AuFeF4 (I4/mcm) by PBE+U => net moment 0.00 μB per atom
SrCeO3 (P3m1) by PBEsol+U (remark: doubtful) => mean electron mass 7.39 electron masses
Y2O3 (P21/m) by r²SCAN => hole mass (harmonic mean over directions) 1.243 m_e
rock salt TaC (Fm-3m) by PET-OMAD-S (machine-learned potential) => volume 10.9 Å³ per atom [experiment: volume 11.04 Å³/atom (diffraction)]
TaWN2 (P-6m2), -0.75% biaxial strain in the (10-10) plane by GGA-PBE => density of states within about 0.2 eV of the Fermi level 0.403 states/eV per atom, mean Fermi velocity 5.708 10⁵ m/s
rock salt NbC (Fm-3m), +1.6% biaxial strain in the (001) plane by GGA-PBE => density of states within about 0.2 eV of the Fermi level 0.386 states/eV per atom, mean Fermi velocity 7.805 10⁵ m/s, energy relative to the unstrained cell 12.24 meV/atom, mean in-plane stress, positive in tension 10.79 GPa
Fe2OF3 (Pmn21) by GGA-PBEsol (remark: not the ground state) => largest spin moment on one atom 3.862 μB
CeNi4Si (Cmmm) by MACE-MPA-0 (machine-learned potential) => volume 13.8 Å³ per atom
Mg4AgBi2Sb3 (Pm) by GGA-PBE => energy of formation -0.09 eV per atom
FeCo2Ni (P4/mmm), on the lattice of FePt2Ni by GGA-PBE => net moment 1.74 μB per atom
AgSbOS (P3m1) by GGA-PBEsol => density of states within about 0.4 eV of the Fermi level 0.269 states/eV per atom
galena (PbS) (Fm-3m) by GGA-PBE => computed band gap 0.43 eV [experiment: band gap 0.41 eV (direct)]
AgH4GaO4 (P2/m) by PBE+D3(BJ) => energy of formation -0.99 eV per atom
ScTaAl2As2 (F222) by GGA-PBEsol => energy of formation -0.46 eV per atom
vacancy-ordered double perovskite Cs2SnCl6, -1% biaxial strain in the (001) plane by PBE0@PBE => computed smallest direct gap 4.676 eV [experiment: unstrained Cs2SnCl6 (vacancy-ordered double perovskite, Fm-3m): band gap 3.9 eV]
pyrite-type CdS2 (Pa-3) by LDA => volume 20.1 Å³ per atom
FePt2In (P4/mmm) by GGA-PBE => lattice constant a 4.043 Å, lattice constant c 3.914 Å
NaCl-type CeO, -1% biaxial strain in the (111) plane by GGA-PBEsol => volume 14.7 Å³ per atom
GaAl2As3 (P3m1), on the lattice of GaAl2P3 by GGA-PBEsol => mean distance to the nearest neighbour 2.363 Å, mean distance from the As site to its 4 nearest neighbours 2.365 Å
Na3PBr6 (Fm-3m), at 1 GPa by GLLB-SC => computed band gap 3.43 eV
Sr2H2ClBr (P4mm) by GW (G0W0 from PBE) => computed band gap 5.90 eV
Al3Cu (I4/mmm) by GGA-PBE => density 3.945 g/cm³, mean distance to the nearest neighbour 2.776 Å, lattice constant a 3.927 Å, lattice constant c 7.889 Å, mean distance from the Al site to its 12 nearest neighbours 2.781 Å
HfWN2 (P-3m1), +0.5% biaxial strain in the (10-10) plane by GGA-PBE => density of states within about 0.2 eV of the Fermi level 0.211 states/eV per atom, mean Fermi velocity 4.208 10⁵ m/s
CrNbCN (R3m) by SCAN (remark: doubtful) => density of states within about 0.2 eV of the Fermi level 0.176 states/eV per atom, spin polarisation near the Fermi level -91.83 %
NaRb3H4 (Pmmm), +1% uniaxial strain along [010], other dimensions held by CHGNet 0.3.0 (machine-learned potential) => energy relative to the unstrained cell 0.218 meV/atom, uniaxial stress, positive in tension 0.279 GPa
Zr3GeO8 (C2/m) by MACE-MPA-0 (machine-learned potential) => volume 12.4 Å³ per atom [experiment: Zr3GeO8 (I-42m): volume 10.91 Å³/atom (diffraction)]
Sb3As (R-3m) by GGA-PBE => lowest optical phonon at the zone centre (negative if imaginary) 44.84 cm⁻¹
chalcopyrite BeSnAs2 (I-42d), -0.5% uniaxial strain along [110] by GGA-PBEsol => mean transverse strain 0.108 %
HfTi2N3 (Immm) by GGA-PBEsol => density 8.692 g/cm³, mean distance to the nearest neighbour 2.126 Å, lattice constant a 3.056 Å, lattice constant b 4.321 Å, lattice constant c 9.151 Å, mean distance from the Ti site to its 6 nearest neighbours 2.151 Å
Pb2TeS (P4/mmm), at 1 GPa by LDA => volume 28.7 Å³ per atom
Mn6AuAlC2 (P4/mmm) by PET-OMat-S (machine-learned potential) => energy of formation -0.16 eV per atom
CaHg2Bi2 (P-3m1) by PET-OMAD-S (machine-learned potential) => energy of formation -0.31 eV per atom